DFT-r2SCAN predicts that GeSi6 (R3m) ([11-20]–[1-100] shear strain: +4.5%) has a calculated direct band gap of 1.266 eV.
PBEsol+SOC gives chalcopyrite cadmium tin diarsenide (I-42d) (remark: doubtful: the gap is so narrow that the bands may be crossed or inverted) a calculated direct band gap of 0.038 eV. In experiments on it, the band gap is 0.26 eV.
DFT (LDA) gives ordered SbTe0.5Se0.5 (P3m1) (remark: doubtful: the gap is so narrow that the bands may be crossed or inverted) a calculated direct band gap of 0.057 eV.
B3LYP gives orthorhombic calcium dibromide ((100) biaxial strain, ε = +2.4%) a calculated direct band gap of 6.165 eV.
GLLB-SC gives a sheet of lead monoxide (PbO) (uniaxial strain ε_yy = +2.4%, y in-plane and ⊥ shortest lattice vector) a calculated direct band gap of 5.238 eV.
PW91 predicts that ordered Ge1.5Si1.5N4 (R3) has a calculated direct band gap of 3.164 eV.
HSE06@PBE gives Na3SbO4 (I-43m) a calculated direct band gap of 4.092 eV.
DFT-r2SCAN predicts that ordered Ge0.125Si0.875 (Pm) (uniaxial strain ε = -1.2% along [001]) has a calculated direct band gap of 0.424 eV.
r²SCAN+rVV10 predicts that AgP2SbSe6 (C2) has a calculated direct band gap of 1.368 eV.
HSE06@PBE predicts that InGa3Al2N6 (P-4m2) ((110) biaxial strain, ε = -2.25%) has a calculated direct band gap of 2.572 eV.
HSE06@PBE gives zinc-blende cadmium(II) telluride (uniaxial strain ε = -4.5% along [111]) a calculated direct band gap of 1.096 eV. When unstrained CdTe (zinc blende, F-43m) is measured, the band gap is 1.5 eV.
DFT-HSE06 gives Cd2Ge2N3Cl3 (R3) a calculated direct band gap of 2.296 eV.
HSE06@PBE predicts that magnesium metastannate (MgSnO3) (C2/m) has a calculated direct band gap of 3.427 eV.
PBE0 predicts that K3Cl2Br (P-3m1) has a calculated direct band gap of 6.762 eV.
DFT (LDA) predicts that Pb3Ge2Te5 (R-3m) ((10-10) biaxial strain, ε = +2%) has a calculated direct band gap of 0.493 eV.
GFN1-xTB (tight binding) predicts that ordered Ge0.75Si0.25 (P-6m2) has a calculated direct band gap of 0.532 eV.